Ga₃NP₂ (100) in I-4m2 (7.3 Å slab) was studied in PBEsol+D3(BJ), where its theoretical smallest direct gap equals 0.444 eV.

The point defect Pt_Hf× (next to 6 S) in Hf₂PtS₄Se₂ in P3m1 (36 atoms per supercell, pure elements as reference) was studied in HSE06+D3(BJ) (remark: doubtful: it includes the strain energy of another functional's geometry), where its defect formation energy equals 5.20 eV.

MnFePd₂Ni₄ in Pm was studied in AM05, where its density of states within about 0.4 eV of the Fermi level equals 0.859 states/eV per atom, its spin polarisation near the Fermi level equals -23.11 % and its largest spin moment on one atom equals 3.522 μB.

MnFeCo2As2 in Pmc21 was studied in PBEsol+SOC, where its net moment equals 0.93 μB per atom.

Within DFT (PBEsol), Mg substituting for In in Cu4In in C2/c (1 in 6) is found to have a substitution energy of -0.17 eV.

Within rMS-RPBEl, a neutral Y vacancy (next to 4 Cu and 4 Pd) in Y3PdCu2 in P4/mmm (24-atom cell, from the pure elements) (remark: doubtful: it includes the strain energy of another functional's geometry) is found to have a defect formation energy of 2.25 eV.

Within PET-OMat-S (machine-learned potential), the (11-20) surface of Na4AgI5 in R-3m (8.9 Å film) is found to have a surface energy of 0.13 J/m².

Within DD-RSH-CAM, ScAgTe₂ in R3m is found to have a theoretical widest gap near the Fermi level of 1.188 eV and a theoretical gap between filled and empty levels of 1.188 eV.

Within r2SCAN meta-GGA, Ca₃CoMnO₆ in R-3c is found to have a volume of 11.5 Å³ per atom. As measured, it has a volume of 11.58 Å³/atom (diffraction).

The (11-20) surface of Ba2PtGa in R3m (9.0 Å film) was studied in MVS, where its theoretical band gap equals 0.00 eV.

PtNi₃Ge₄ in Pm was studied in r2SCAN meta-GGA, where its lattice constant a equals 5.406 Å, its lattice constant b equals 3.519 Å, its lattice constant c equals 5.935 Å and its β of the conventional cell equals 90.11 °.

BaAgBi (100) in P4/nmm (7.5 Å slab) was studied in DFT (PBEsol), where its ionization potential equals 3.35 eV.

Ni₅Cu in P4/mmm was studied in PBEsol+SOC, where its net moment equals 0.46 μB per atom.

Fe₂Co₂Ni in I4mm was studied in vdW-DF-cx, where its density of states within about 0.2 eV of the Fermi level equals 1.142 states/eV per atom, its spin polarisation near the Fermi level equals -32.60 % and its largest spin moment on one atom equals 2.415 μB.

Within r2SCAN meta-GGA, Ba₇ZrCa₄Au₄ in Imm2 (dopants far apart) (remark: doubtful) is found to have an interaction energy of the pair (negative for attraction) of -0.107 eV.

The (100) surface of SmScGe in I4/mmm (4.3 Å film) was studied in DFT (PBEsol), where its surface energy equals 1.05 J/m².

Within DFT (PBEsol), Ba4LiAg3Cu4As8 in I-42m is found to have a volume of 20.5 Å³ per atom.

Ti₅Ru₆As in Immm was studied in BEEF-vdW (remark: doubtful: it includes the strain energy of another functional's geometry), where its energy of formation equals -0.67 eV per atom.

A neutral Bi vacancy (next to 8 Bi and 4 La) in CaLaBi6 in P4/mmm (32-atom cell, from the pure elements) was studied in DFT-LDA (remark: doubtful: it includes the strain energy of another functional's geometry), where its defect formation energy equals 0.91 eV.

Within rVV10, a (100)-oriented slab of SrLa₄Pt₄ (≈10-Å-thick layer with the outermost La substituted by Y, indices in the ordered crystal's lattice basis) is found to have a theoretical band gap of 0.00 eV.

Within r2SCAN meta-GGA, the (100) surface of ScPtCu in I4mm (6.7 Å film) is found to have a mean distance to the nearest neighbour of 2.620 Å, a distance between the film's outermost nuclei of 4.993 Å and a shortest distance between two atoms of 2.591 Å.

Within r2SCAN meta-GGA, In₃AsSSe₂ (100) in Pmn2₁ (8.2 Å slab) is found to have an ionization potential of 5.80 eV.

Within r2SCAN meta-GGA, P substituting for Se (site 2 of 2) in Ge3Se2Te in P3m1 (1 in 8) (remark: doubtful: it includes the strain energy of another functional's geometry) is found to have a substitution energy of 0.93 eV.

Within HISS+SOC, the (100) surface of Ba2MgB2S6 in C2/m (14.9 Å film) is found to have a theoretical smallest direct gap of 3.034 eV.

Within DD-RSH-CAM, orthorhombic AgCNS in Pnnm is found to have a theoretical widest gap near the Fermi level of 4.710 eV and a theoretical gap between filled and empty levels of 4.710 eV. As measured, AgCNS (C2/c) has a band gap of 3.4 eV (powder, nanostructure, diffuse reflectance).

CrB-type NiB was studied in DFT-LDA, where its density of states within about 0.4 eV of the Fermi level equals 0.318 states/eV per atom.

Within SevenNet-l3i5 (machine-learned potential), YbMgSn in P-62m is found to have a volume of 26.7 Å³ per atom.

The point defect Ta_Zr in Hf₃Zr₃VBi₂ in P31m (1 of 9 replaced) was studied in r2SCAN+SOC (remark: doubtful: it includes the strain energy of another functional's geometry), where its substitution energy equals 1.52 eV.

RuIr₂NiAl₄ (110) in P4mm (4.2 Å slab) was studied in HSE06 hybrid DFT (remark: doubtful: it includes the strain energy of another functional's geometry), where its surface energy equals 2.44 J/m².

Cd₆Hg₄Zn₂SbSe₁₁ in Cm was studied in r2SCAN meta-GGA (remark: doubtful: the moment doesn't fit the electron count, so bands are partly filled on this k-mesh), where its largest spin moment on one atom equals 0.208 μB.

CdI2-type VBr₂ in P-3m1 was studied in MS0 (remark: not the ground state), where its net moment equals 1.00 μB per atom.

The point defect Ta_Bi (next to 3 Bi) in sulphotsumoite (Bi₃Te₂S) (1 of 18 replaced) was studied in LDA+U (remark: doubtful), where its net spin moment of the cell equals 0.315 μB and its largest spin moment on one atom equals 0.093 μB.